ThGeS (I4/mmm): theory against experiment

Volume. Calculations give 21.66 Å³/atom with PBEsol, 22.51 Å³/atom with r2SCAN, 22.51 Å³/atom with PBE, 22.27 Å³/atom with r²SCAN+rVV10 and 22.43 Å³/atom with PET-MAD-S 1.6 (machine-learned potential). Experiment gives 22.18 Å³/atom (diffraction).

Lattice constant a. Calculations give 3.92 Å with PBEsol. Experiment gives 3.941 Å (diffraction).

Lattice constant c. Calculations give 16.91 Å with PBEsol. In the lab it is 17.14 Å (diffraction).